{"formula": "Si", "sg": "I-43m", "case": "Al substituting for Si (site 2 of 4), 1 in 46", "xc": "DFT (PBE)", "net μ_spin per cell [μB]": 0.998, "largest on-site spin moment [μB]": 0.042}
{"formula": "In3AlO6", "sg": "R3", "case": "neutral In vacancy (site 2 of 3), 40-atom cell", "xc": "DFT (PBEsol)", "net μ_spin per cell [μB]": 2.999, "largest on-site spin moment [μB]": 0.407}
{"formula": "Ge4SSe2Te", "sg": "R3m, no. 160", "case": "arsenic on the selenium site (site 1 of 2), 1 out of 8", "xc": "vdW-DF2", "computed width of the largest electronic gap close to EF [eV]": 0.403, "computed energy of the lowest unoccupied state relative to the highest occupied state [eV]": 0.000}
{"formula": "Ag5PS4Cl2", "sg": "Amm2", "xc": "MACE-MPA-0 (machine-learned potential)", "average volume per atom [Å³ per atom]": 23, "lab value": "volume = 21.53 Å³/atom (diffraction)"}